Computed values

DFT-PBEsol predicts that TaNbCr4C4N2 (Imm2) has a longitudinal speed of sound in a polycrystal of 8.732 km/s, a transverse speed of sound in a polycrystal of 5.189 km/s and an elastic Debye temperature of 821.9 K.
SevenNet-l3i5 (machine-learned potential) predicts that cubic RuPtP (F-43m, cubic) has a longitudinal speed of sound in a polycrystal of 4.854 km/s, a transverse speed of sound in a polycrystal of 1.790 km/s and an elastic Debye temperature of 244.8 K.
DFT (LDA) predicts that rock-salt PbSe (Fm-3m, cubic) has a longitudinal speed of sound in a polycrystal of 3.437 km/s, a transverse speed of sound in a polycrystal of 1.935 km/s and an elastic Debye temperature of 212.4 K. Measurements on it find a longitudinal speed of sound of 3200 m/s (300 K, ultrasonic pulse-echo), a transverse speed of sound of 1750 m/s, or 1.75 km/s (300 K, ultrasonic pulse-echo) and a Debye temperature of 153 K (rock salt, ceramic, calorimetric, low-temperature heat capacity).
DFT-PBEsol gives VMoNbC3 (Imm2) a longitudinal speed of sound in a polycrystal of 8.865 km/s, a transverse speed of sound in a polycrystal of 5.132 km/s and an elastic Debye temperature of 787.1 K.
DFT-PBEsol predicts that monoclinic Li4Zn4AsP3 (Cm, monoclinic) has a longitudinal speed of sound in a polycrystal of 5.547 km/s, a transverse speed of sound in a polycrystal of 3.271 km/s and an elastic Debye temperature of 437.1 K.
DFT-PBEsol gives cubic Ca3PbF8 (Pm-3m, cubic) a longitudinal speed of sound in a polycrystal of 5.304 km/s, a transverse speed of sound in a polycrystal of 2.751 km/s and an elastic Debye temperature of 377.9 K.
DFT-PBEsol predicts that Sc3BiAs4O16 (P2) has a longitudinal speed of sound in a polycrystal of 6.170 km/s, a transverse speed of sound in a polycrystal of 3.002 km/s and an elastic Debye temperature of 448.7 K.
DFT-PBEsol predicts that cubic In3BN4 (P-43m, cubic) has a longitudinal speed of sound in a polycrystal of 6.366 km/s, a transverse speed of sound in a polycrystal of 3.405 km/s and an elastic Debye temperature of 489.1 K.